Simulation summary

Formula; Symmetry; System; lab value; Method; Remark; Result
KScS2; No. 164; -; -; PBEsol; -; "elastic stiffness c13 23.72 GPa; elastic stiffness c33 110.1 GPa; elastic stiffness c44 25.56 GPa; polycrystalline Poisson's ratio ν (Hill average) 0.253; polycrystalline longitudinal elastic wave velocity vl 5.852 km s⁻¹; polycrystalline transverse sound velocity 3.366 km s⁻¹"
ordered K0.5Na0.5ZnSb; No. 164; -; -; SOGGA; -; electron effective mass m* 0.07 m_0
ordered Al0.4In0.2Ga0.4As; No. 8; +2.4% biaxial strain in the (010) plane; -; PET-OMAD-S+D3(BJ) (machine-learned potential); -; lowest zone-center optical phonon frequency (negative if imaginary) 48.28 cm^-1
YAu2Si2; No. 139; -; -; PET-OMat-S (machine-learned potential); -; E_form -0.59 eV/atom
Ag6AsPS8; No. 6; -0.8% uniaxial strain along [100]; -; HSE06; -; "longest center-to-vertex distance in the S coordination polyhedron 2.591 Å; average strain perpendicular to the loading direction 0.260 %"
Te3SeO8; No. 5; -; -; r2SCAN+D3(BJ)-ATM; -; calculated minimum direct band gap 3.430 eV
Ta4NbVC3; No. 156; -; -; r2SCAN+SOC; -; V/N 13.4 Å^3/atom
Y4Ti4Ga3Ge; No. 107; on the lattice of Y4Ti4Si3Ge; -; r2SCAN; -; lowest zone-center optical phonon frequency (negative if imaginary) 99.46 cm^-1
MgPb2S2Se; No. 139; -; -; PET-OMAD-S (machine-learned potential); -; "arithmetic mean of the Voigt and Reuss shear moduli 16.71 GPa; Young's modulus (Voigt–Reuss–Hill average) 45.28 GPa; elastic stiffness c11 87.22 GPa; elastic stiffness c12 51.73 GPa; elastic stiffness c13 19.90 GPa; elastic stiffness c33 110.4 GPa"
InGa4PAs4; R3m; at 2 GPa; -; HSE06; -; calculated minimum direct band gap 1.069 eV
BaAlGaB2O7; No. 146; +2.4% uniaxial strain along [11-20], other dimensions held; -; r2SCAN; -; static dielectric constant κ 6.4
Pb5Sn3Se8; No. 166; -; -; PBEsol; without LO-TO splitting; ω_max(Γ) 151 cm^-1
In3Al4P7; No. 160; on the lattice of In3Al4As7; -; r2SCAN; without LO-TO splitting; ω_max(Γ) 423 cm^-1
NiAs-type IrSb; -; +3.6% uniaxial strain along [1-100]; -; LDA; -; "N(E) within ~0.2 eV of EF 0.504 states/eV per atom; average electron speed at the Fermi level 7.123 10⁵ m/s; energy relative to the unstrained structure 6.619 meV per atom; tension-positive uniaxial stress 3.474 GPa"
TaRh2B4; Immm; -; -; HISS; -; N(E) within ~0.2 eV of EF 0.164 states/eV per atom
NbW5Mo2; No. 139; -; -; PBEsol; -; V/N 15.8 Å^3/atom
RbLaSe2; No. 166; -; a = 4.431, c = 23.71 Å (153 K, diffraction); PBEsol; -; "unit cell dimension a 4.411 Å; unit cell dimension c 23.52 Å; density ρ 4.806 g/cc; avg. NN distance rNN 3.115 Å"
ZrSnS2Te2; P3m1; +1.5% uniaxial strain along [11-20], other dimensions held; -; HSE06+D3(BJ); -; calculated band-gap energy 0.00 eV
HfTiWSi6; No. 3; -; -; SCAN; doubtful: it includes the strain energy of another functional's geometry; E_form -0.40 eV/atom
Ga4B2As3Sb3; P3m1; +0.5% biaxial strain in the (0001) plane; -; r2SCAN; -; "energy relative to the unstrained structure 0.482 meV per atom; average in-plane normal stress (+ tensile, − compressive) 0.688 GPa"
D022 TaNi3; No. 139; +2.4% biaxial strain in the (100) plane; -; PBEsol; without LO-TO splitting; ω_max(Γ) 253 cm^-1
cristobalite-type germanium oxide; No. 92; -; GeO2 (P42/mnm): volume = 9.20 Å³/atom (diffraction); LDA; -; V/N 13.7 Å^3/atom
LaLuNb2O8; Cm; +2% biaxial strain in the (001) plane; -; PBEsol; -; "lowest zone-center optical phonon frequency (negative if imaginary) -93.06 cm^-1; mean electronic dielectric constant ε∞ 5.347; direction-averaged n(0) 2.312"
Cu3VS2Te2; No. 35; -; -; r2SCAN; -; directional harmonic mean hole mass ⟨1/mh*⟩⁻¹ 0.450 m_0